r2SCAN+U gives inverse spinel MgGa2O4 in P4122, No. 91 (non-spin-polarized) a formation energy of -2.48 eV/atom.

GGA-PBEsol gives W2Mo2N3 in R3m a formation energy of -0.48 eV/atom.

r²SCAN gives CrCoP in Pnma a formation energy of -0.56 eV/atom.

r2SCAN+D4 gives C3H3S2I in P21/m a formation energy of 0.04 eV/atom.

HSE gives Cs2PoF6 in Cmcm, No. 63 a formation energy of -2.59 eV/atom.

r²SCAN gives NaScSe2 in P-3m1, No. 164 a formation energy of -1.82 eV/atom.

r2SCAN+rVV10 gives Ba5Se4 in I4/m, No. 87 a formation energy of -2.09 eV/atom.

r2SCAN+U gives Rb2CoI4 in Fd-3m, No. 227 a formation energy of -1.08 eV/atom.

r2SCAN+rVV10 gives Cs2TiS3 in Cmcm, No. 63 a formation energy of -1.56 eV/atom.

GGA-PBE predicts that Sr2TmTaO6 in P21/c, No. 14 has a formation energy of -3.21 eV/atom.

In experiments on IrGe (Pnma), the formation enthalpy is -66.21 kJ/mol (direct synthesis calorimetry). r²SCAN predicts that IrGe in P63/mmc, No. 194 has a formation energy of -0.28 eV/atom.

r²SCAN predicts that Pb3Ti4F18 in R-3, No. 148 has a formation energy of -3.20 eV/atom.

r²SCAN predicts that Sr3Sn4O5Se6 in Cm has a formation energy of -1.53 eV/atom.

r2SCAN+rVV10 gives K2BiAs in P212121 a formation energy of -0.53 eV/atom.

GGA-PBE gives NaCa3VN4 in P-1, No. 2 a formation energy of -0.97 eV/atom.

r2SCAN+U gives SrLaMnWO6 in I-4, No. 82 a formation energy of -2.84 eV/atom.

r²SCAN predicts that NaCu(CN)2 in P3m1, No. 156 has a formation energy of 0.03 eV/atom.

GGA-PBE gives LuScPdPt in F-43m, No. 216 a formation energy of -1.07 eV/atom.

r²SCAN predicts that Cs3BiF6 in P42/m, No. 84 has a formation energy of -2.79 eV/atom.

Measurements on Cs2NaYCl6 (Fm-3m) find a formation enthalpy of -2400 kJ/mol, or -2.5 eV/atom (ideal cryolite (elpasolite), cubic, single crystal, 298 K, solution calorimetry with thermochemical cycle). HSE gives double perovskite Cs2NaYCl6 a formation energy of -2.31 eV/atom.

r2SCAN+rVV10 predicts that KTl5S3 in C2/m, No. 12 has a formation energy of -0.55 eV/atom.

GGA-PBEsol gives SmTlPb2 in P4/mmm, No. 123 a formation energy of -0.40 eV/atom.

HSEsol gives BaMgO2 in I-42d, No. 122 a formation energy of -2.62 eV/atom.

r²SCAN gives Rb2MnCrO4 in Pc a formation energy of -1.98 eV/atom.